formula	space group	system	theory	volume [Å³/atom]	measured
θ-Al2O3	C2/m	-2% biaxial strain in the (001) plane	SevenNet-0+D3(BJ) (machine-learned potential)	9.2	unstrained Al2O3 (C2/m): volume 9.37 Å³/atom (diffraction)
TaWSi4	Cmmm	-0.75% uniaxial strain along [001]	PET-MAD-S 1.6 (machine-learned potential)	13.7	-
ordered SnZr₀.₅Ti₀.₅O₃	P4mm	-	PBE+U	14.3	-
TiSi2O6	C222	-	DFT (r2SCAN)	15.6	-